DFT results

Pd₂NiZn (Pmm2) by GGA-PBEsol => volume 13.3 Å³ per atom
BN (Fmm2) by GFN1-xTB (tight binding) => volume 9.3 Å³ per atom [lab value: BN (F-43m): volume = 5.91 Å³/atom (diffraction)]